ZrNbRuN3 in P6322 was studied in PBEsol, where its volume equals 10.7 Å³ per atom.
Within mBEEF, L12 GeMn3 in Pm-3m, #221 is found to have a volume of 12.2 Å³ per atom.
Within HSE06, MnO6Pt3 in Cmmm, #65 (remark: not the ground state) is found to have a volume of 11.3 Å³ per atom.
Within MS-PBEl, GaNiTa in F-43m, #216 (-2% (001) biaxial strain) is found to have a volume of 14.9 Å³ per atom.
Br2Cs2H4K3Na in Amm2, #38 was studied in PET-MAD-S 1.6+D3(BJ) (machine-learned potential), where its volume equals 31.7 Å³ per atom.
CuFe2Pd3 in P4/mmm, #123 was studied in SevenNet-l3i5 (machine-learned potential), where its volume equals 13.9 Å³ per atom.
Within r²SCAN+SOC, Mo6RuAl in Pm-3 is found to have a volume of 15.2 Å³ per atom.
BCFe2Y2 in Imma, #74 was studied in PET-OMat-S (machine-learned potential), where its volume equals 15.5 Å³ per atom.
Within PBEsol, Ti3WIn2 in P4/mmm is found to have a volume of 17.5 Å³ per atom.
Within PBEsol, N2SiZn in P3m1, #156 (at 12 GPa) is found to have a volume of 9.8 Å³ per atom.
layered hexagonal MgMoN2 was studied in SCAN, where its volume equals 9.6 Å³ per atom. In the lab, it shows a volume of 9.68 Å³/atom (298 K, diffraction).
Within HSEsol, S2Zr in P21/m, #11 is found to have a volume of 19.7 Å³ per atom.